At the DFT (r2SCAN) level, InGa3P3Sb [#156] shows a softest optical mode frequency at q = 0 (negative if unstable) of 44.80 1/cm. At the DFT (PBEsol) level, In4PBiSb2 [Amm2] shows an E_f of 0.0 eV atom⁻¹. At the DFT (r2SCAN) level, SrIrZn2 [R3m] (-1.5% biaxial strain in the (0001) plane) shows an a-axis lattice constant of 4.291 Å, a cell length c of 16.27 Å, a crystal density of 7.883 g/cm³, a mean NN distance of 2.652 Å, a minimum distance from Sr to its nearest neighbors of 3.067 Å and a distance from Sr to its farthest first-shell neighbor of 3.419 Å. According to DFT (LDA), CoRuAu2 [#119] has an E_f of 0.4 eV atom⁻¹. At the DFT (PBEsol) level, Mn2CoSn3 [#65] shows a softest optical mode frequency at q = 0 (negative if unstable) of 90.27 1/cm. According to DFT (PBEsol), Ruddlesden–Popper K2SrTa2O7 (6 GPa) has a static ε_r of 36. Measurements on CuCrO2 (R-3m) find an ordered moment of 2.8 μB (for Cr, give or take 0.2, the largest moment of an elliptical helix, at 5 K, by neutron diffraction, on a single crystal). According to DFT (LDA), CuCrO2 [Cmcm] (-3% uniaxial strain along [100]) has a maximum spin magnetic moment on a single atom of 2.812 Bohr magnetons. According to r2SCAN+D3(BJ), MgTiSiO5 [#9] has a static ε_r of 49. At the DFT (PBEsol) level, Pb3HgSnS5 [#160] shows an E_f of -0.4 eV atom⁻¹. According to DFT (r2SCAN), Nb3Co2Mg3 [#189] has a density of electronic states g(E) within roughly 0.2 eV on either side of the Fermi level of 0.674 states/eV per atom. At the DFT (r2SCAN) level, SiSn [P-6m2] (+2% biaxial strain in the (0001) plane, other dimensions held) shows an energy difference ΔE with respect to the unstrained lattice of 10.59 meV per atom and an average in-plane stress (σ_xx + σ_yy)/2 (tensile > 0) of 2.997 GPa. Experiment gives unstrained ZnS (phase not stated) a band gap of 3.7 eV (0 K). According to v2-sregTM, ZnS (zinc sulfide) [#156] ((10-10) plane strained biaxially by -1.5%) has a calculated band gap of 2.4 eV. In the lab, MgLiVO4 (Cmcm) at ambient pressure shows a volume of 10.80 Å³/atom (293 K, diffraction). At the MACE-MPA-0+D3(BJ) (machine-learned potential) level, MgLiVO4 [#63] (5 GPa) shows a volume per atom of 11 Å³/atom. According to DFT (r2SCAN), Mg6CuZn [#139] has a calculated band gap of 0.0 eV. When Nb (Im-3m) is measured, the volume is 17.98 Å³/atom (diffraction). According to EAM (force field), Nb (niobium) [#70] has a volume per atom of 18 Å³/atom. At the DFT (PBEsol) level, Cu2InGaSe2Te2 [#5] ((001) plane strained biaxially by -3%) shows a volume per atom of 25 Å³/atom. At the DFT (r2SCAN) level, Ca5As8 [#12] (remark: doubtful) shows an electron effective mass of 0.41 mₑ. According to SevenNet-l3i5 (machine-learned potential), Sc2NbSi2 [#127] has a softest optical mode frequency at q = 0 (negative if unstable) of 105.4 1/cm. At the DFT (r2SCAN) level, RbFeO6Cl [P312] shows a softest optical mode frequency at q = 0 (negative if unstable) of 72.25 1/cm. At the MEAM (force field) level, Pt2Mo-type VNi2 (+2% [001] uniaxial strain) (remark: doubtful: it relaxed to a cell whose proportions differ from the given one's by over 8%) shows an energy difference ΔE with respect to the unstrained lattice of 3.644 meV per atom and a uniaxial stress (+ tensile, − compressive) of 4.772 GPa. According to DFT (r2SCAN), CaHfN2 [I41/amd] has an electron effective mass of 0.18 mₑ. In the lab, TiTe2 (P-3m1) shows a volume of 26.76 Å³/atom (diffraction). At the optPBE-vdW level, TiTe2 (titanium ditelluride) [#186] shows a volume per atom of 29 Å³/atom. According to DFT (PBEsol), Hf2MoCN2 [#44] (remark: without LO-TO splitting) has a highest phonon wavenumber at q = 0 (without LO–TO splitting) of 683 1/cm. At the DFT (r2SCAN) level, TaCuAl [#74] (remark: without LO-TO splitting) shows a highest phonon wavenumber at q = 0 (without LO–TO splitting) of 517 1/cm. According to rVV10, Hf3SSe4Te [#156] (-0.5% [11-20] uniaxial strain) has a volume per atom of 26 Å³/atom. According to DFT (LDA), CuGaTeS [#9] has a volume per atom of 22 Å³/atom. At the DFT (LDA) level, KAlS2 [C2/c] shows a directionally averaged hole effective mass (harmonic mean) of 2.180 mₑ. According to DFT (PBEsol), Sc4Mo2AsTe [#65] has a crystal density of 5.894 g/cm³, a mean NN distance of 2.745 Å, an a-axis lattice constant of 9.706 Å, a cell parameter along the b axis of 11.26 Å, a cell length c of 2.960 Å and a mean distance between the molybdenum site and the 6 closest atoms of 2.838 Å. According to SCAN+rVV10, A15 Ta3Au [#223] (-0.5% [001] uniaxial strain) has a density of electronic states g(E) within roughly 0.2 eV on either side of the Fermi level of 1.363 states/eV per atom, an energy difference ΔE with respect to the unstrained lattice of 0.552 meV per atom and a uniaxial stress (+ tensile, − compressive) of -1.956 GPa. At the PET-OMAD-S (machine-learned potential) level, half-Heusler LiMgP [#216] shows an E_f of -0.8 eV atom⁻¹. According to DFT (LDA), Cs3RbCu2P2 [#6] has an electron effective mass of 0.35 mₑ. At the DFT (LDA) level, PdNi2Al [#123] (-1.5% [001] uniaxial strain) shows a density of electronic states g(E) within roughly 0.2 eV on either side of the Fermi level of 1.052 states/eV per atom, a mean Fermi speed of 2.418 10⁵ m/s, a spin polarisation of the electronic states near the Fermi level of -19.66 % and a maximum spin magnetic moment on a single atom of 0.202 Bohr magnetons.